Simulation summary

compound, symmetry, system, measured, functional, volume [Å³ per atom]
Zr3S2Se2Te2, C2/m, -, -, rev-vdW-DF2, 26.9
TiAs2S6, R3, -, -, HSE06+D3, 24.4
AlB3Sb2As2, Cm, -, -, LDA, 17.5
CaMgBiI, R-3m, -, -, HSE06+D3, 34.7
Sc-Y compound Sc2Y, P6/mmm, -, -, r2SCAN, 27.4
Sr3FeCu2O6, C2/m, -, -, PBEsol, 13.0
Cu2InGaSe2Te2, C2, biaxially strained by -3% in the (001) plane, -, r2SCAN+rVV10, 24.7
ordered CaAs0.25P2.75, P1, biaxially strained by -1% in the (100) plane, -, r2SCAN, 22.1
Cs2CaTeS, Ima2, -, -, HSE12, 44.4
ordered Sn0.25Si0.75, P-3m1, uniaxial [0001] strain of +1.5%, -, PBEsol, 23.5
In2Al2PAs3, P-4m2, -, -, r2SCAN, 24.9
tin dioxide (SnO2), P4_2/nmc, -, SnO2 (P42/mnm): volume = 11.91 Å³/atom (diffraction), optB86b-vdW, 11.5
In3AlN3P, P3m1, -, -, r2SCAN, 16.4
Sc-Rh-Zn compound ScRhZn4, F-43m, -, -, SevenNet-0 (machine-learned potential), 15.4
Hg2Zn3Se4Te, R3m, -, -, PET-MAD-S 1.6 (machine-learned potential), 26.4
RhNbO4 (rhodium niobium oxide), Cmmm, -, -, r2SCAN, 11.1